Simulation summary

Task: estimate the HSE06 result for rock-salt CsF in Fm-3m.
Answer: V/N 28.0 Å³ per atom
As measured, it has a volume of 27.11 Å³/atom (diffraction).

Task: estimate the r2SCAN result for Ba2EuCu3O6 in P4/mmm.
Answer: maximum local magnetic moment 6.07 μB, μ_0M_s 0.00 T, magnitude of the spin polarization at the Fermi level 0.0 % and energy gain of the FM state over the most stable alternative spin configuration -117 meV per magnetic atom

Task: estimate the rev-vdW-DF2 result for tetragonal Pd2TaS4 in P4/mmm.
Answer: magnetic moment per atom 0.00 Bohr magnetons per atom

Q: What does r2SCAN+U give for tetragonal CdMnO2 in P4/mmm?
A: The V/N is 12.2 Å³ per atom.

Task: estimate the r2SCAN result for monoclinic Ca2Fe3O8 in C2.
Answer: E_f -2.04 eV atom⁻¹

Q: What does r2SCAN give for monoclinic GdBiF6 in P2_1/m?
A: The bulk elastic modulus is 120 GPa.

Task: estimate the r2SCAN result for monoclinic Ba2Mn3RuAs4 in C2/m.
Answer: density 6.18 g cm⁻³, decomposition energy (negative if stable) 96 meV/atom, cohesive energy E_c 4.00 eV atom⁻¹ and DOS at E_F 0.24 per eV per atom

Task: estimate the r2SCAN+rVV10 result for rhombohedral Li2EuBe2Ge2 in R-3m.
Answer: bulk elastic modulus 44 GPa

Q: What does a fit to the RPA's screening (on r2SCAN's bands) give for BaHAt in P4/nmm?
A: The screening wave vector is 1.19 Å⁻¹.

Q: What does PBEsol+U+V give for tetragonal Cs2CoF5 in P4/mmm (element: Co)?
A: The average linear-response Hubbard U is 5.53 eV, the linear-response inter-site V averaged over the ligands is 1.31 eV and the d-projected weight at the valence-band maximum (VBM) within PBEsol+U+V is 20 %.

Task: estimate the r2SCAN+U result for rhombohedral CoMoF6 in R-3.
Answer: density 4.19 g cm⁻³

Q: What does PBE give for tetragonal CsAgCl3 in I4/mmm?
A: The magnetic moment per atom is 0.00 Bohr magnetons per atom.